DFT results

Li2S5Sr2Th (space group C2/m, monoclinic) by HISS+SOC (remark: without LO-TO splitting) => highest Γ-point phonon frequency 404 1/cm
CGe3Si6 (space group Cm, monoclinic), -1.5% uniaxial strain along [001] by r2SCAN meta-GGA (remark: without LO-TO splitting) => highest Γ-point phonon frequency 650 1/cm
Li3NaSe4Zr (space group P-43m, cubic) by GGA-PBEsol (remark: without LO-TO splitting) => highest Γ-point phonon frequency 404 1/cm
S5Ta2TeW (space group P3m1, trigonal) by r2SCAN+D3(BJ) (remark: without LO-TO splitting) => highest Γ-point phonon frequency 419 1/cm
AsBaBiO6 (space group P312, trigonal), on the lattice of SrBiAsO6 by r2SCAN meta-GGA (remark: without LO-TO splitting) => highest Γ-point phonon frequency 703 1/cm
CoRh3Sn8 (space group P422, tetragonal) by MACE-MPA-0 (machine-learned potential) (remark: without LO-TO splitting) => highest Γ-point phonon frequency 184 1/cm
W2OF8 (space group C2/m) by DFT-LDA (remark: without LO-TO splitting) => highest Γ-point phonon frequency 897 1/cm
ordered ZnS0.75Se0.25 (space group P-4m2, tetragonal) by r2SCAN meta-GGA (remark: without LO-TO splitting) => highest Γ-point phonon frequency 330 1/cm
YLaRu2Sn2 (space group P4mm) by MACE-MPA-0 (machine-learned potential) (remark: without LO-TO splitting) => highest Γ-point phonon frequency 183 1/cm
KN3 (space group R-3m, rhombohedral) by GGA-PBEsol (remark: without LO-TO splitting) => highest Γ-point phonon frequency 2171 1/cm [experimental value: KN3 (I4/mcm): highest zone-centre phonon = 2030 cm⁻¹ (powder, IR spectroscopy)]
Al2GaN3 (space group Imm2, orthorhombic), at 12 GPa by r2SCAN meta-GGA (remark: without LO-TO splitting) => highest Γ-point phonon frequency 790 1/cm
BrCl3Fr6H2 (space group Cm, monoclinic), +3% biaxial strain in the (100) plane by GGA-PBEsol (remark: without LO-TO splitting) => highest Γ-point phonon frequency 512 1/cm
BaSi2 (space group P4332), +1.2% biaxial strain in the (001) plane by SOGGA (remark: without LO-TO splitting) => highest Γ-point phonon frequency 378 1/cm [experimental value: BaSi2 (orthorhombic, Pnma): highest zone-centre phonon = 486 cm⁻¹ (film, Raman microscopy)]
Ga2InN4Y (space group I-4, tetragonal) by r2SCAN+D3(BJ)-ATM (remark: without LO-TO splitting) => highest Γ-point phonon frequency 644 1/cm
CaTe (space group P6_3/mmc, hexagonal), at 1.5 GPa by r2SCAN meta-GGA (remark: without LO-TO splitting) => highest Γ-point phonon frequency 261 1/cm
Al2F6MoNa (space group Fm-3m, cubic) by GGA-PBEsol (remark: without LO-TO splitting) => highest Γ-point phonon frequency 542 1/cm